Si0.5Ge0.5(100), with OH on each dimer's Si and H on its Ge, on alternate sides of the row, after replacing 0.8 OH per nm² by Cl, reaction OH(surface) + 1/2 Cl2(g) → Cl(surface) + 1/2 O2(g) + 1/2 H2(g), 1.23 nm² cell
functional: HSE06//r2SCAN+rVV10
remark: r2SCAN+rVV10 missed its lab check on metals; one random arrangement of the alloy
integral reaction energy at this coverage, averaged from zero coverage: 1.41 eV

low-density a-InGaZnO4 model with ρ = 5.24 g·cm⁻³, O atom (bonded to 1 In, 1 Ga and 1 Zn at 1.88 to 2.01 Å), pristine, quenched model 3
functional: LAK on r2SCAN geometries
remark: such values missed their lab check; a learned potential made the glass
¹⁷O quadrupolar coupling constant C_Q: 5.36 MHz

amorphous In-Ga-O with In:Ga = 1:5, O atom (neighbours Ga at 1.84 Å (which has 4 O), Ga at 1.86 Å (4 O), In at 2.39 Å (4 O); 4.26 Å from the defect) at an O vacancy holding one H (charge 0; as H on metal; the missing O was bonded to 3 Ga; nearest metals Ga at 1.8 Å, Ga at 1.8 Å, Ga at 2.4 Å, Ga at 3.4 Å and Ga at 3.5 Å)
functional: HSE06 on r2SCAN geometries
remark: a learned potential made the glass; this form is never the stable one in HSE06
s-like net spin within the atom's PAW radius: 0.011 electrons
n_p↑ − n_p↓ within the atomic PAW sphere: 0.049 electrons

titanium (Ti) (#194), Mo_{Ti}
functional: optB86b-vdW on r2SCAN geometries
remark: not checked against measurements
solution energy of Mo relative to bulk Mo: 0.51 eV

β-gallium oxide, C_{O}, 4i Wyckoff site, 3 Ga neighbours, mean distance 1.87 Å, most favourable growth conditions, Δμ_C = 0 eV and Δμ_O = -3.37 eV relative to the elemental phases
functional: r2SCAN with HSE06 band edges
remark: not checked against measurements
formation energy (E_F = E_g/2): 3.50 eV

gas-phase dissociative electron attachment e⁻ + AlMe3(NMe3) → AlMe2(NMe3)⁻ + CH3
functional: r2SCAN-D4//ωB97X-D3(BJ)
remark: not checked against measurements
0 K thermochemical threshold energy: 3.40 eV

(2×2)-O_fcc/Ir(111) at θ_O = 0.25, surface Ir atom (bonded to H and 9 Ir, and to B of the adsorbate; 1.1 Å below the adsorbate-free surface's top heavy atom; one of 2 alike) beside reacted BH3 (split into B (on Ir and O), 2 × H (on Ir) and OH (with O from the slab, with no bond to the surface)), at a coverage of 0.98/nm²
functional: r2SCAN on r2SCAN+rVV10 geometries
remark: other products may be lower
ground-state q_Bader(Ir): -0.17 e
Q_Bader of Ir (final state, incl. core-hole charge): -0.33 e
peak-to-peak variation of the initial-state iridium 4f7/2 shift among like atoms: 0.20 eV

second transition state in the aqueous cleavage of the Si-Si bond of SiF2-Si on an edge of a ten-atom cage cut from silicon and capped with H, as on a (100) face (a cluster model of silicon) by HF, 3 further explicit waters, etchant at 1 mol/L, associative path; at this point: Si-Si breaks and 2 H transfers
functional: ωB97M-V/SMD//B3LYP-D4
q_IAO(central Si): 1.69 e
charge of the departing Si atom in the intrinsic atomic orbital basis: -0.40 e

gaseous Mo(CO)⁺, sextet, cation of: carbonylmolybdenum
functional: ωB97X-D3(BJ)
net Hirshfeld charge on the Mo atom: 0.80 e
CO ligand charge (Hirshfeld): 0.20 e
spin population (Hirshfeld) of the molybdenum atom: 4.75
Hirshfeld fragment spin population ρ_spin of the carbonyl ligand: 0.25

(10-14) surface of NiCl2, reaction Ni(THF)* + THF(g) → Ni(THF)2* at a top Ni atom (originally bonded to 5 Cl), 1.44 nm² supercell
functional: rev-vdW-DF2//r2SCAN+rVV10
remark: not checked against measurements
ΔE_rxn for the ligand-uptake step: 0.09 eV

OH-terminated amorphous SiO2 (4.1 OH nm⁻²), reaction O-H* + Ru(EtCp)(dmpd) → O-Ru(EtCp)* + Hdmpd (Ru(EtCp)(dmpd) = (2,4-dimethylpentadienyl)(ethylcyclopentadienyl)ruthenium) at a full inhibitor layer of bis(dimethylamino)dimethylsilane (bound by SiMe2(NMe2)2 + H* → SiC4H12N* + C2H7N; 2.1 per nm²), less one molecule per cell,, surface cell area 1.45 nm²
functional: HSE06-D3(BJ)//r2SCAN+rVV10
remark: not checked against measurements; from a constrained structure, not a true saddle; one patch of a glass that a learned potential made; the reference layer relaxed to a lower form; the slab has a lower form
TS energy relative to separated reactants: 0.33 eV
ΔE‡ (from the adsorbed state): 1.29 eV
change in transition-state energy due to the inhibitor (inhibited − uninhibited, most favorable site on each): 0.89 eV

gas-phase reaction Hf(NMe2)3(OtBu) → Hf(NMe2)3(OH) + Me2C=CH2
functional: ωB97M(2)//PBE0-D3(BJ)
remark: not checked against measurements
298 K reaction enthalpy: 78.2 kJ mol⁻¹

interstitial F at the coincidence interface of C54 TiSi2(001) with Ti-terminated TiN(111), one solute atom per 1.38 nm², matched at 7:19 surface cells, rotated by 4.2°, TiN strained by -3.1% and -3.6%, with a the shortest axis and c the longest
functional: DFT-PBEsol
remark: the same calculation in r2SCAN missed its lab check; an idealized interface, with no sites tried inside the TiN; the host has moments that may be an artifact; the interface was relaxed in a higher electronic state; the conductor would break within itself first
change in ideal work of separation per segregant atom, Rice-Wang thermodynamic model, segregant on the TiSi2 fracture surface (negative if embrittling): -2.07 eV

yttrium- and cerium-doped Pca2_1 ZrO2 with the two dopants on 6.25% and 3.12% of the cation sites respectively and 1.56% of the O sites vacant for charge compensation, σ = 0, Zr29Y2CeO63 SQS (one configuration), monodomain, direction 1 = longest axis, direction 3 = +P defined from the fluorite structure
functional: r2SCAN+rVV10
remark: not checked against measurements
piezoelectric strain coefficient d33: -2.5 pm/V
piezoelectric strain coefficient d31: -1.0 pm/V
piezoelectric strain coefficient d32: -3.6 pm/V
piezoelectric strain coefficient d15: -1.6 pm/V
piezoelectric strain coefficient d24: 9.2 pm/V
d33,f (clamped film, along c): -4.03 pm/V

pristine Ru(0001), C atom (bonded to 3 H and C) of intact adsorbed EtOH, at a coverage of 0.99/nm²
functional: r2SCAN+rVV10
d_min(C–H): 1.09 Å
longest C–H bond length: 1.10 Å
C–C bond length: 1.50 Å
height along the surface normal, measured from the adsorbate-free slab's topmost heavy atom: 3.3 Å

Si30C10O55H30 supercell representing OSG (SiCOH) with 1 terminal methyl per 3 Si, one HF molecule, one cell, at the bottleneck, ring composition Si10O10, d(center–nearest atom, pristine glass) = 2.62 Å, contact d_min = 2.14 Å (H···H)
functional: PBE0-D3(BJ) on r2SCAN+rVV10 geometries
remark: not checked against measurements; the glass is a bond-switching model
permeation barrier (highest point on the lowest-barrier path through the glass, relative to the free gas): -0.13 eV
E_TS − E_min for diffusion (TS: highest point of the easiest path through the glass, min: lowest-energy site): 0.34 eV

second intermediate in the aqueous cleavage of the Si-Si bond of SiH2(OH)-Si(GeH3)3 (a cluster model of SiGe) by HF2⁻, 3 further explicit waters, etchant at 1 mol/L, associative path; at this point: with the bond broken and a new group on the center
functional: B3LYP-D4/C-PCM
Si–Si(leaving group) distance: 4.773 Å
length of the new Si-F bond: 1.631 Å
angle between the newly formed bond and the leaving-group bond: 145 °

AgCl(NH3)⁺ → NH3⁺ + AgCl (gas phase)
functional: ωB97M-V//ωB97X-D3(BJ)
remark: not checked against measurements
dissociation energy (T = 0 K): 2.18 eV

near-interfacial V_O defect with one F atom added, a-SiO2 on a-InGaZnO4, at a depth of 6.3 Å in amorphous InGaZnO4 from interface 2
functional: hybrid DFT (HSE06)
remark: one site in one model; an unsure charge correction; a lower structure may be missing; not checked against measurements
dissociation energy for release of a free F atom, E_F = E_VBM of a-InGaZnO4: 2.24 eV
binding energy of F relative to a free F atom (positive if bound), Fermi level at midgap of amorphous InGaZnO4: 3.55 eV
energy released on binding a free F atom, with the Fermi level at the conduction-band minimum of amorphous InGaZnO4: 4.87 eV

hydroxylated bixbyite Y2O3(111) surface with 3.1 bridging OH groups per nm², surface Y atom (bonded to 5 O, and to S of the adsorbate; 1.5 Å below the adsorbate-free surface's top heavy atom; one of 3 alike) beside the adsorbed product of the step OH* + EtSH → SEt* + H2O, at a coverage of 0.52/nm²
functional: HSE06 ΔSCF on r2SCAN+rVV10 geometries
remark: its lab check passed, but had no case like this; its calibration, in a metal, may not carry over; the product may have lower forms; less sure for a transition metal in a compound
Y 3d5/2 binding energy (referenced to the vacuum level of the adsorbate-free surface, calibrated to one measured line): 160.26 eV

first intermediate in the aqueous cleavage of the Si-N bond of Si(NH2)3-N(SiH3)2 (a cluster model of silicon nitride) by water (helped by H2PO4⁻), 3 further explicit waters, etchant at 1 mol/L, associative path; at this point: adduct
functional: B3LYP-D4/C-PCM
d(Si–N) for the bond to the leaving group: 1.762 Å
length of the new Si-O bond: 1.855 Å
angle between the newly formed bond and the leaving-group bond: 94 °

B1 magnesium oxide, Hf_{Mg}
functional: DFT (r2SCAN)
Hf–O nearest-neighbour bond length for charge +1: 2.08 Å
magnitude of the Hf displacement from its lattice site for defect charge +1: 0.00 Å
Hf–O nearest-neighbour bond length for charge 0: 2.19 Å
magnitude of the Hf displacement from its lattice site for defect charge 0: 0.00 Å

GaMe3 adsorbed on bare α-MoO3(010), adsorbed as the whole molecule, 0.77 per square nanometre
functional: rev-vdW-DF2//r2SCAN+rVV10
remark: not checked against measurements; the gap nearly closes, so it's sensitive to the cell and method; at best metastable, as a reacted form is lower in r2SCAN+rVV10
adsorption energy (negative if bound): -0.43 eV

hydroxylated rutile SnO2(110) with 4.7 terminal OH and 4.7 μ-OH per nm², reaction (O)2Sn(NMe2)2* + H2O → (O)2Sn(NMe2)(OH)* + HNMe2 (co-reactant's ligand exchange; following O-H* + Sn(NMe2)4 → O-Sn(NMe2)3* + HNMe2 and then O-H* + O-Sn(NMe2)3* → (O)2Sn(NMe2)2* + HNMe2; the grafted Sn is bonded to two O of the surface), 1.29 nm² supercell
functional: transition-state theory on rev-vdW-DF2//r2SCAN+rVV10
remark: r2SCAN+rVV10 missed its lab check on barriers; a lower path may exist; sensitive to the slab's thickness; the products lie above the transition state; the starting fragment isn't quite the equation's
log10(k/s⁻¹) from the adsorbed state at 300 °C: 8.9
log10(k/s⁻¹) from the adsorbed state at 400 °C: 9.5

isolated Zr⁰–Ba⁰ atom pair, lowest unrestricted SCF solution located
functional: scalar-relativistic r2SCAN
difference between the numbers of majority- and minority-spin electrons at 0.35 Å: 0.00
difference between the numbers of majority- and minority-spin electrons at 0.4 Å: 0.00
difference between the numbers of majority- and minority-spin electrons at 0.45 Å: 2
difference between the numbers of majority- and minority-spin electrons at 0.5 Å: 4
difference between the numbers of majority- and minority-spin electrons at 0.6 Å: 0.00
difference between the numbers of majority- and minority-spin electrons at 0.8 Å: 2

CHC(a) → CH(a) + C(a) on the tungsten (110) surface
functional: rev-vdW-DF2
remark: not checked against measurements
reaction energy with each species adsorbed separately: -0.09 eV

gas-phase dissociative ionization e⁻ + dmp → (CH3)2NCH2CH2CH⁺ (rearranged) + H + 2 e⁻, parent molecule: 3-dimethylaminopropyl radical
functional: CCSD(T)//ωB97X-D3(BJ)
remark: not checked against measurements
0 K thermochemical threshold energy: 9.12 eV

TaNi2Te2 (#62), c > a > b
functional: DFT (r2SCAN)
remark: without dispersion, so weakly bound layers or chains may lie too far apart
cell length a: 6.442 Å
length of lattice vector b: 3.573 Å
unit-cell edge length c: 18.037 Å
experiment: a = 6.488, b = 3.566, c = 17.014 Å (diffraction, on the paper's own axes)

Si in place of one Pd atom 2.3 Å below the Pd(111) surface
functional: BEEF-vdW on rescaled rev-vdW-DF2 geometries
remark: the same calculation in rev-vdW-DF2 missed its lab check on pure metals
Si-for-Pd substitution energy vs. solid silicon and palladium: -1.83 eV
E_seg (vs. equivalent site 4.5 Å deep, negative when this site is preferred): -0.06 eV

one N2 molecule on free-standing monolayer h-BN with a triangular nine-atom hole (six B and three N) whose 9 rim atoms each carry one H, in the physisorbed state
functional: r2SCAN+rVV10
COM distance from the sheet midplane: 1.88 Å
in-plane separation between the molecular center of mass (COM) and the center of the defect: 1.35 Å
acute angle between the molecule's axis and the sheet's normal: 43 degrees
QTAIM charge of the molecule: -0.01 e
shortest N(molecule)–H(sheet) distance: 2.79 Å
shortest distance from the molecule's N to the sheet's N: 3.28 Å

dissociative step AlH → Al + H with all species adsorbed on Al/Rh-terminated RhAl(110)
functional: rev-vdW-DF2
remark: this method missed its lab check
E_a from the adsorbed reactant: 0.34 eV

Si(100)-(2×1) with two H atoms per dimer, one at each end, surface Si atom (bonded to 3 Si, and to Mo of the adsorbate; 0.1 Å above the adsorbate-free surface's top heavy atom) beside the adsorbed product of the step Si-H* + Mo(NtBu)2(NMe2)2 → Si-Mo(NtBu)2(NMe2)* + HNMe2, at a coverage of 0.85/nm²
functional: r2SCAN on r2SCAN+rVV10 geometries
remark: the product may have lower forms
ground-state q_Bader(Si): -0.02 e
Q_Bader of Si (final state, incl. core-hole charge): -1.28 e